Simulation summary

## MgZnO2 (P4/mmm)
AM05+U results
mean electron effective mass: 0.26 m_e

## BaMg4 (I4/mmm)
MACE-MPA-0 (machine-learned potential) results
elastic constant C44: 14.88 GPa
Poisson's ratio (Hill average): 0.364

## NbIr3 (Pm-3m)
DFT-LDA results
density of states within about 0.4 eV of the Fermi level: 0.423 states/eV per atom

## Al3PAs2 (I-4m2)
HSE06@PBE results
calculated band gap: 2.12 eV

## AlB2-type tantalum diboride (P6/mmm)
DFT (PBE) results
elastic constant C13: 198.8 GPa
elastic constant C33: 458.7 GPa
elastic constant C44: 218.0 GPa
Poisson's ratio (Hill average): 0.226
longitudinal speed of sound in a polycrystal: 6.851 km/s
transverse speed of sound in a polycrystal: 4.077 km/s

## Ga2AlAs3 (I-4m2), +2.25% uniaxial strain along [100], other dimensions held
DFT (PBEsol) results
hole mass (harmonic mean over directions): 0.109 m_e
energy relative to the unstrained cell: 4.585 meV/atom
uniaxial stress, positive in tension: 2.836 GPa

## 3C-SiC (F-43m), +2% uniaxial strain along [110]
rSCAN results
hole mass (harmonic mean over directions): 0.463 m_e
observed: unstrained SiC (3C, F-43m): hole mass 0.45 m_e

## AlSb (F-43m), +1.5% biaxial strain in the (001) plane
PBE0 results
calculated smallest direct gap: 2.819 eV
observed: unstrained AlSb (F-43m): smallest direct gap 2.21 eV (298 K)

## W2VN3 (P-6m2)
RPBE results
density of states within about 0.2 eV of the Fermi level: 0.510 states/eV per atom

## Mg8SiGe3 (Pm-3m)
DFT-LDA results
transverse speed of sound in a polycrystal: 3.918 km/s
elastic Debye temperature: 467.8 K

## rutile SnO2 (P42/mnm)
mBJ results
calculated band gap: 2.88 eV
observed: band gap 3.6 eV (300 K, optical)

## rocksalt hafnium monoboride
DFT (PBEsol) results
phonon-limited resistivity at 300 K: 8.5 μΩ cm

## CsInSe2 (I4/mcm)
DFT-LDA results
calculated band gap: 1.65 eV
observed: CsInSe2 (phase not stated): band gap 2.81 eV

## TaWMo2 (Fm-3m)
DFT-LDA results
remark: doubtful: it includes the strain energy of another functional's geometry
formation energy: -0.14 eV/atom

## AgMo (P4/nmm)
DFT-LDA results
volume: 15.7 Å³/atom

## half-Heusler YPdBi (F-43m)
PET-OMAD-S (machine-learned potential) results
remark: without LO-TO splitting
highest zone-center phonon frequency: 162 cm-1